DFT results

NiNdCl (space group P3̄m1) / HSE06 hybrid DFT (remark: 4f levels left out) / computed band gap: 0.50 eV
Al₃NiY₃Ge₂ (space group P6̄2m) / r2SCAN meta-GGA / computed band gap: 0.00 eV
Ga₂BaSe₄ (space group Cccm) / HSE06 hybrid DFT / computed band gap: 2.86 eV
Mg2SnGeP4 (space group I-4) / r2SCAN meta-GGA / computed band gap: 1.88 eV
ScKH₂As₂O₈ (space group C2/c) / HSE06 hybrid DFT / computed band gap: 6.13 eV
CaSr₂BN₃ (space group P4/mmm) / HSE06 hybrid DFT / computed band gap: 1.75 eV
VNiO₄ (space group C2/c) / HSE06 hybrid DFT / computed band gap: 2.04 eV
ZnNa₄TeO₆ (space group C2) / HSE06 hybrid DFT / computed band gap: 4.05 eV
Ag2BeSiTe4 (space group I-4) / HSEsol / computed band gap: 1.72 eV
SnK₄Se₄ (space group Pnma) / r²SCAN+rVV10 / computed band gap: 2.15 eV
Sb₄O₅I₂ (space group P2₁/c) / HSE06 hybrid DFT / computed band gap: 2.55 eV
VLa₃O₆ (space group Cmc2₁) / r²SCAN+U / computed band gap: 1.38 eV
SnZn₂GeN₄ (space group I4̄) / HSE06 hybrid DFT / computed band gap: 2.03 eV
BaLa4Ti4O15 (space group P3c1) / G0W0 with spin-orbit coupling / computed band gap: 4.94 eV [experiment: BaLa4Ti4O15 (P-3c1): band gap 3.85 eV (powder, diffuse reflectance onset)]
weberite-type La3TaO7 (space group Cmcm) / HSE06 hybrid DFT / computed band gap: 5.09 eV [experiment: band gap 4.6 eV (orthorhombic weberite)]
PbTlLiO₄ (space group Imma) / HSE06 hybrid DFT / computed band gap: 2.04 eV
As₄Se₃S₃ (space group Pmc2₁) / HSE06+D3 / computed band gap: 1.25 eV [experiment: As4Se3S3 (amorphous): optical gap 2.0 eV]
SnNi₄Ge₃ (space group Imm2) / r2SCAN meta-GGA / computed band gap: 0.00 eV
Sr2Zn3Ge (space group Cm) / r2SCAN meta-GGA / computed band gap: 0.00 eV
Co₂NbB (space group P2₁/c) / r2SCAN meta-GGA / computed band gap: 0.00 eV
Ba₂CdB₂O₆ (space group C2/m) / HSE06 hybrid DFT / computed band gap: 4.98 eV
BaSi2O5 (space group Pnma) / HSE06 hybrid DFT / computed band gap: 6.60 eV
ottemannite Sn₂S₃ (space group Pnma) / r²SCAN+rVV10 / computed band gap: 0.82 eV [experiment: band gap 1.1 eV (single crystal, 300 K, indirect, XPS and IPES)]
beta-InSe / HSE06 hybrid DFT / computed band gap: 0.87 eV [experiment: band gap 1.34 eV (as the energy of the lowest free exciton, at 17 K, by optical absorption, on a single crystal)]